Calculated properties

| crystal | space group | system | theory | remark | result | measured |
|---|---|---|---|---|---|---|
| CuBaGe | Pnma, no. 62 | - | the learned potential PET-MAD, at its own relaxed structure and not DFT's | - | MLIP-relaxed volume 26.05 Å3/atom; MLFF-predicted E_form after MLFF relaxation -0.485 eV/atom; MLIP energy above competing phases (MLIP-relaxed structures) 10 meV per atom | - |
| Pt2Ba2H | P-6m2, no. 187 | (10-10) slab | DFT-r2SCAN | - | surface energy γ 0.55 J m⁻² | - |
| TaTl2CsTe4 | I-42m, no. 121 | - | r²SCAN+rVV10 | - | total magnetic moment per atom 0.00 μ_B/atom | - |
| Si: the Si(001) surface with 1 C, 1 Ge and 1 H added, structure f5deb3 | - | - | Our DFT code (PBEsol) | - | E − E_start -0.34 eV | - |
| ZnKSb | P-6m2, no. 187 | - | DFT-HSE06 | - | calculated minimum vertical gap between the valence and conduction bands 1.40 eV | - |
| ZnTe, doped with 10^18.2 cm⁻³ As, grown at 690 °C with anion share 0.2 | - | - | HSE (33% exact exchange) defect energies in mass action | in holes, at the solubility limit | log10 of the doping limit in cm⁻³ 19.14 | - |
| Ru2ZrSn | Fm-3m | (110) surface | DFT-r2SCAN | - | work function φ 4.13 eV | - |
| C-face 3C-SiC(111) with 1/3 ML each of CN, F and P under −1.5% strain | - | - | DFT-PBEsol | - | ΔE of the grafting reaction 0.617 eV per site | - |
| OsBa2H6 | Fm-3m, no. 225 | - | DFT-HSE06 | - | calculated energy band gap 3.10 eV | - |
| Sn3Ni13Te2 | I4/mmm, no. 139 | (001) slab, nonmagnetic calculation | DFT-r2SCAN | - | work function φ 4.25 eV | - |
| Y5I | P-3m1 | - | DFT-r2SCAN | - | mean atomic volume 33.1 Å3/atom | - |
| lone Nb in polar HfO2 at Δμ(O) = −3.5 eV | - | - | VASP (PBEsol, Makov-Payne) | Fermi level 2 eV below the conduction edge | formation energy of the defect -0.278 eV | - |
| cation-first MgZnCd2Se4/GaInAs2 interface with GaInAs2 under +0.9% strain | - | - | HSE06 with PBE spin-orbit shift and PBE potential alignment | positive if it keeps its carrier in the second material | valence band offset (VBO) 1.52 eV | - |
| MgK2Te2 | Ibam, no. 72 | antimony dopant on a tellurium site | the study of a defect (r²SCAN+rVV10, against HSE06's band edges) | - | E_f(defect) at E_F = (E_V + E_C)/2 for the most favorable chemical potentials 0.92 eV | - |
| Ga-doped Ge (30 nm, 1×10²⁰ cm⁻³) on As-doped Ge (1.5×10¹⁷ cm⁻³) annealed for 4 s at 750 °C | - | - | VASP (PBE) | - | surface concentration of electrically active dopant 9.99 10¹⁹ cm⁻³ | - |
| BiTh2N2 | I4/mmm | - | DFT-PBE | - | total magnetic moment per atom 0.00 μ_B/atom | - |
| Cu(0.22% Y) with Σ5(310) grain boundaries and 60 nm grain size | - | - | PBE activation and segregation energies in a Korhonen-type stress, solute and void model | - | log₁₀ of the lifetime τ in hours 3.10 | - |
| La2TeBr2 | P-3m1, no. 164 | - | vdW-DF3-opt2 | - | formation energy from the elements -1.73 eV/atom | - |
| TaLiN2 | R-3m, no. 166 | (10-14) slab | DFT-r2SCAN | - | ionization potential 4.90 eV | - |
| MgPrGe | P4/nmm, no. 129 | (001) slab | DFT-r2SCAN | - | work function φ 2.75 eV | - |
| BCT-zinc(II) oxide | - | - | DFT-r2SCAN | - | mean atomic volume 12.4 Å3/atom | ZnO (P63mc): volume 11.90 Å³/atom (293 K, diffraction) |
| L12 InLa3 | - | - | r²SCAN+rVV10 | - | maximum local moment m_max 0.14 μ_B; magnetization 0.06 T; absolute value of the spin polarization at E_F 15 %; ferromagnetic stabilization energy relative to the lowest competing magnetic order 0.9 meV per magnetic atom | - |
| Sr3BN3 | P4/mmm, no. 123 | start: r²SCAN | GW (G0W0@r²SCAN) | - | calculated energy band gap 1.59 eV | - |
| TaCu3TeSe2S | Cm, no. 8 | - | r²SCAN+rVV10 | - | total magnetic moment per atom 0.00 μ_B/atom | - |